DFT results

We ran DD-r2SCANH on Cd substituting for Ga (site 1 of 4) in Ga4AlP3As2 (R3m) (1 in 16) (remark: doubtful) and found that its net spin magnetisation per cell is 0.000 Bohr magnetons and its largest on-site spin moment is 0.000 Bohr magnetons.
When a rhodium atom occupying a vanadium lattice site in A15 V₃Ge (1 of 24 replaced) is calculated with r2SCAN-L (remark: doubtful: it includes the strain energy of another functional's geometry), the ΔE_sub is -0.9 eV.
We ran r2SCAN on chalcopyrite AgAlS2 (I-42d) and found that its formation energy per atom is -0.9 eV per atom.
When a silver atom occupying a platinum lattice site in PtY₂ (Pnma) (1 of 8 replaced) is calculated with PBEsol, the N(E) within ~0.4 eV of E_F is 0.939 states/eV per atom.
We ran r2SCAN+SOC on a molybdenum atom occupying a tungsten lattice site (next to 8 V) in W₄V₅ (P3̄m1) (1 of 16 replaced) and found that its N(E) within ~0.4 eV of E_F is 0.967 states/eV per atom.
When a neutral Lu interstitial in YLuS3 (Cmcm) (30-atom cell, from the pure elements) is calculated with HSE06 (remark: doubtful: it includes the strain energy of another functional's geometry), the E_form is 2.6 eV.
We ran PBEsol on a rhenium atom occupying a zinc lattice site (site 3 of 3) in Mo₂Zn₃O₉ (P2₁/m) (1 of 6 replaced) (remark: doubtful: two programs disagree under PBEsol) and found that its largest on-site spin moment is 0.489 Bohr magnetons.
We ran r2SCAN+D3(BJ) on a sheet of SnZrS₄ (C2/m) (2-layer-thick film) and found that its ionization potential (IP) is 7.0 eV.
When 2H delafossite silver aluminate is calculated with TPSS, the calculated maximum bandgap in the neighbourhood of the Fermi energy is 1.629 eV and the calculated HOMO-LUMO gap is 1.629 eV. When AgAlO2 (Pna21) is measured, the band gap is 2.95 eV (powder).
We ran MGGAC on NiRuMoW (Pmm2) and found that its N(E) within ~0.4 eV of E_F is 0.944 states/eV per atom.
When LiCoC4O4 (P-43m) is calculated with HSE06, the calculated maximum bandgap in the neighbourhood of the Fermi energy is 5.422 eV and the calculated HOMO-LUMO gap is 5.422 eV.
When the (110) facet of ZnMgSr₂ (P4/mmm) (film 11.0 angstroms in thickness) is calculated with PET-OMat-S (machine-learned potential), the surface energy per unit area is 0.4 J m-2.